Q: What does PBEsol give for hexagonal TiZr2NbN4 in P-6m2 (on the lattice of HfZr2NbN4)?
A: The electrical resistivity at 300 K is 51.0 μΩ·cm.

Q: What does r2SCAN give for cubic Laves phase ZrMo2?
A: The electrical resistivity at 300 K is 13.1 μΩ·cm.

Q: What does PBEsol give for rock salt ScS in Fm-3m (remark: doubtful)?
A: The electrical resistivity at 300 K is 27.7 μΩ·cm.
As measured, it has a resistivity of 20 μΩ cm (300 K).

Task: estimate the r2SCAN result for alpha-WC.
Answer: electrical resistivity at 300 K 12.8 μΩ·cm
When it is measured, the resistivity is 19 μΩ cm.

Task: estimate the PBEsol result for breithauptite (NiSb) in P63/mmc (+3% uniaxial strain along [0001], other dimensions held).
Answer: electrical resistivity at 300 K 9.2 μΩ·cm

Q: What does PBEsol give for trigonal RuAl in P3m1?
A: The electrical resistivity at 300 K is 32.8 μΩ·cm.
As measured, RuAl (Pm-3m) has a resistivity of 14.3 μΩ cm (polycrystal, 300 K, van der Pauw).

Task: estimate the PBEsol result for tetragonal Pt2Si (at 8 GPa).
Answer: electrical resistivity at 300 K 3.9 μΩ·cm
Experiment gives Pt2Si (I4/mmm) a resistivity of 35.2 μΩ cm (film, 295 K, four-point probe).

Q: What does PBEsol give for hexagonal ZrTaC2 in P-6m2 (on the lattice of ZrWC2)?
A: The electrical resistivity at 300 K is 38.6 μΩ·cm.